Q: What does HSE06 give for Ca$_6$Al$_2$O in #12?
A: The calculated bandgap energy is 0.00 eV.

Experiment gives Cd0.25Zn0.75Se (alloy, F-43m) a band gap of 2.46 eV (film, 15 K, photoluminescence).
Q: What does G0W0 with spin-orbit coupling give for ordered Cd$_{0.25}$Zn$_{0.75}$Se in #215?
A: The calculated bandgap energy is 2.25 eV.

Q: What does HSE06 give for lacunar spinel AlMo$_4$S$_8$ in #216?
A: The calculated bandgap energy is 1.00 eV.

Q: What does HSE06 give for Sr$_3$Ge$_2$O$_7$ in #14?
A: The calculated bandgap energy is 5.29 eV.

Q: What does r2SCAN give for Tl$_2$PbZrS$_4$ in #15?
A: The calculated bandgap energy is 1.22 eV.

Task: estimate the r2SCAN result for NbCuSi in #129.
Answer: calculated bandgap energy 0.00 eV

Task: estimate the HSE06 result for chalcopyrite BeGeP$_2$.
Answer: calculated bandgap energy 1.61 eV

Experimentally, BAs (F-43m) has a band gap of 1.8 eV (approximate value).
Q: What does r²SCANh give for cubic BAs in #216?
A: The calculated bandgap energy is 1.84 eV.

Task: estimate the r2SCAN result for Mg2IrAl in F-43m.
Answer: calculated bandgap energy 0.00 eV

Q: What does HSE06 give for MnPdF$_6$ in #148?
A: The calculated bandgap energy is 3.03 eV.

Experiment gives MoSe2 (3-layer polytype, R3m) an optical gap of 1.51 eV (nanostructure, 2 layers, photoluminescence).
Q: What does rev-vdW-DF2 give for 3R-MoSe$_2$ in #160?
A: The calculated bandgap energy is 0.82 eV.

Q: What does HSE06 give for Ag$_2$PbF$_8$ in #12?
A: The calculated bandgap energy is 2.20 eV.

Task: estimate the HSE06 result for Ga3AlSb4 in P-43m.
Answer: calculated bandgap energy 1.03 eV

Task: estimate the r2SCAN result for Ca2PrRh in Pnma, no. 62 (remark: 4f levels left out).
Answer: calculated bandgap energy 0.00 eV

When Sr2CaWO6 (P21/c) is measured, the optical gap is 3.6 eV (at room temperature, from the onset of optical absorption).
Q: What does HSE06 give for Sr$_2$CaWO$_6$ in #14?
A: The calculated bandgap energy is 4.70 eV.

Task: estimate the r²SCANh result for AgCdAlTe$_3$ in #21.
Answer: calculated bandgap energy 1.73 eV